Simulation summary

When BiGe2Sb3Te8 (space group Pm) ((001) in-plane biaxial strain of +1.5%) is calculated with HSE06@PBE (remark: doubtful: the k-points may have missed a band edge, or a crossing of bands), the computed band gap is 0.4 eV.

When TeZn (space group F-43m) (+2.4% equibiaxial strain in (001), other strain components zero) is calculated with GW (G0W0 from PBEsol), the computed band gap is 1.6 eV. Measurements on unstrained TeZn (F-43m) find a band gap of 2.26 eV.

We ran HSE06@PBE on α-CsCl (space group Pm-3m) and found that its computed band gap is 6.7 eV. When CsCl (Pm-3m) is measured, the band gap is 8.3 eV.

When As2Nb (space group C2/m) (strained +3% in shear between [010] and [100]) is calculated with LDA, the computed band gap is 0.0 eV. Measurements on unstrained As2Nb (C2/m) find a band gap of 0 eV (a metal, no gap).

We ran HSE06+D3(BJ) on I6LiNaO16 (space group P-4) (at a pressure of 5 GPa) and found that its computed band gap is 4.0 eV.

When B2AsSb (space group R3m) is calculated with HSEsol, the computed band gap is 1.2 eV.

When a freestanding sheet of CrGeTe3 (biaxial strain ε_∥ = +2.4%) is calculated with GGA-PBE, the computed band gap is 0.5 eV.

When Sr2PbSnO6 (space group C2/m) (+4.5% biaxial strain in the (001) plane, other dimensions held) is calculated with rev-vdW-DF2, the computed band gap is 0.5 eV.